AlCuC₂O₆ [R3̄, no. 148] by BLYP → electron band mass 1.35 m0
BiInNi₂ [Pmn2₁, no. 31], +2.4% strain applied along the [010] axis by PBEsol → density of states within about 0.2 eV of the Fermi energy 0.611 states/eV per atom, energy relative to the unstrained structure 1.738 meV atom⁻¹, uniaxial stress (tension positive) 1.437 GPa
Ni₃Pt₂Co₃ [P4̄m2, no. 115] by PBEsol → mean atomic volume 11.7 Å3/atom
Hg2AsI [R3m] by PBE → density of states within about 0.2 eV of the Fermi energy 0.084 states/eV per atom
Ni₂CoFe [Pmma, no. 51], (001)-plane biaxial strain: -0.8% by EAM (force field) → energy relative to the unstrained structure 1.313 meV atom⁻¹, mean in-plane stress σ_∥ (positive = tensile) -2.502 GPa
Mg2GeSiO6 [R3] by rigid-ion Morse (force field) → elastic constant C44 63.84 GPa, ν_VRH 0.302, aggregate compressional wave velocity V_P 8.563 km s⁻¹, transverse sound velocity v_t of the polycrystalline aggregate 4.559 km s⁻¹, Debye temperature from elastic constants 714.0 K
Ge₂Sc₂Te₅ [Cm, no. 8] by PET-OMat-S (machine-learned potential) → lowest q = 0 optical phonon frequency ν_opt (minus sign if imaginary) -36.72 1/cm
IrNi2Cu2Al5 [Cm] by PBE → smallest first-neighbour distance of aluminum 2.385 Å, longest Al bond length in the first coordination shell 3.104 Å
AlGa₂Sb₃ [I4̄m2, no. 119] by RPBE → mean atomic volume 30.9 Å3/atom
wurtzite CdS [P63mc] by r²SCAN+D3(BJ) → mean atomic volume 25.1 Å3/atom; vs experiment: volume = 25.12 Å³/atom (diffraction)
CdBeSSe [Cm] by PBE → electron band mass 0.20 m0
Cs2CuBiF6 [P4/mmm] by PET-MAD-S 1.6 (machine-learned potential) → bulk modulus 36 GPa
TaTiSr₂O₆ [P4/mmm, no. 123] by vdW-DF-cx → mean atomic volume 12.5 Å3/atom
GeSi₂O₆ [C222, no. 21], +1.5% strain along [010], no Poisson relaxation by LAK → calculated E_g^dir 4.844 eV
Ni₂Co₅Fe₇ [P2/m, no. 10], (001)-plane biaxial strain: +1% by EAM (force field) → mean atomic volume 11.5 Å3/atom
Zn₄TeSe₃ [P4̄3m, no. 215] by PET-OMat-S+D3(BJ) (machine-learned potential) → enthalpy of formation -0.57 eV per atom
In4TeSe2S [P3m1] by LDA (remark: doubtful: the gap is so narrow that the bands may be crossed or inverted) → calculated band gap 0.04 eV
TiZrBa₂O₆ [Fm3̄m, no. 225], (001)-plane biaxial strain: +2% by PBEsol → lowest q = 0 optical phonon frequency ν_opt (minus sign if imaginary) -108.8 1/cm
LaBi3O8 [Cm], +4.5% biaxial strain in the (100) plane, other dimensions held by MACE-MPA-0 (machine-learned potential) → energy relative to the unstrained structure 32.55 meV atom⁻¹, mean in-plane stress σ_∥ (positive = tensile) 6.120 GPa
NaLaZr2O6 [P4/mmm] by PBEsol (remark: doubtful) → directional harmonic mean hole mass ⟨1/m_h*⟩⁻¹ 1.652 m0
VAg₃Mg₂O₆ [Fddd, no. 70] by PBE+U → net magnetic moment μ 0.00 μ_B/atom
alpha-Sn [Fd-3m] by MACE-MPA-0 (machine-learned potential) → mean atomic volume 35.8 Å3/atom; vs experiment: volume = 34.19 Å³/atom (diffraction)
PtSSe, 2D form by PBE (remark: doubtful) → E_vac − E_VBM 6.31 eV
Al3B3N4P2 [Cm] by PET-OMAD-S (machine-learned potential) → mean atomic volume 12.4 Å3/atom